First-principles data

Crystal & Space group & System & Functional & Remark & Heat of formation [eV atom⁻¹] & observed \\
\hline
cubic spinel trigermanium tetranitride & - & - & LAK & - & 0.02 & Ge3N4 (phase not stated): formation enthalpy -61.9 kJ/mol (298 K) \\
forsterite (dimagnesium silicate) & No. 62 & - & r2SCAN0 & - & -3.13 & formation enthalpy -3.223 eV/atom (298 K, Kubaschewski's thermochemical tables) \\
zirconium triselenide & No. 11 & - & DFT-PBEsol & - & -1.09 & - \\
Si-wadeite (potassium tetrasilicate) & - & - & RPBE & - & -2.43 & K2Si4O9 (triclinic, P-1): formation enthalpy -4315.8 kJ/mol (298 K) \\
Re$_{4}$Si$_{7}$ & No. 8 & - & rVV10 & - & -0.27 & - \\
Co2B & I4/mcm & on the r2SCAN structure & RPA & from ferromagnetic hcp Co & -0.13 & - \\
rock-salt hafnium(III) nitride & - & r2SCAN-optimized structure & RPA & - & -1.77 & formation enthalpy -368.84 kJ/mol (298 K) \\
cubic Laves phase lanthanum dialuminide & - & - & SCAN & - & -0.54 & formation enthalpy -150.62 kJ/mol (298 K) \\
K2O2 & Cmce & - & BEEF-vdW, with its ensemble's spread & - & -1.10 & formation enthalpy -494.1 kJ/mol, or -1.28 eV/atom (298.15 K) \\
Ag$_{2}$KSbS$_{4}$ & No. 121 & - & PBE0 & - & -0.49 & - \\
dicesium tin hexaiodide & No. 225 & - & r2SCAN, corrected for spin-orbit coupling & - & -1.07 & - \\
palladium thiophosphate & No. 164 & - & DFT-PBE & - & -0.34 & - \\
Cs2AgInCl6 double perovskite & Fm-3m & - & B3LYP & - & -1.56 & - \\
langasite-type strontium tantalum gallium silicate & - & - & r2SCAN, corrected for spin-orbit coupling & - & -2.92 & - \\
In$_{3}$Ce & No. 221 & - & HSE06+D3 & - & -0.65 & formation enthalpy -0.5191 eV/atom (AuCu3 type, 298 K, DTA) \\
perovskite KZnF3 & Pm-3m & - & SCAN & - & -2.83 & - \\
permingeatite (Cu$_{3}$SbSe$_{4}$) & - & - & BLYP & - & -0.22 & formation enthalpy -178.6 kJ/mol (powder, 298 K, EMF) \\
cyanospinel potassium mercuricyanide & - & - & rev-vdW-DF2 & - & 0.02 & formation enthalpy -32.2 kJ/mol \\
δ-aluminium oxide hydroxide & No. 31 & - & LAK & - & -2.46 & AlO(OH) (boehmite, Cmcm): formation enthalpy -990.4 kJ/mol (298.15 K) \\
Heusler Ni2NbGa & Fm-3m & - & rev-vdW-DF2 & - & -0.35 & - \\
layered lithium cobalt dioxide & - & - & DFT (LDA) & - & -1.79 & formation enthalpy -679.6 kJ/mol (powder, 300 K) \\
polydymite (trinickel tetrasulfide) & - & - & BEEF-vdW & - & -0.33 & formation enthalpy -301.2 kJ/mol (298 K) \\
Ni3(BO3)2 & Pnnm & - & r2SCAN+rVV10 & - & -1.85 & - \\
alpha-titanium carbosilicide & - & - & vdW-DF2 & - & -0.70 & - \\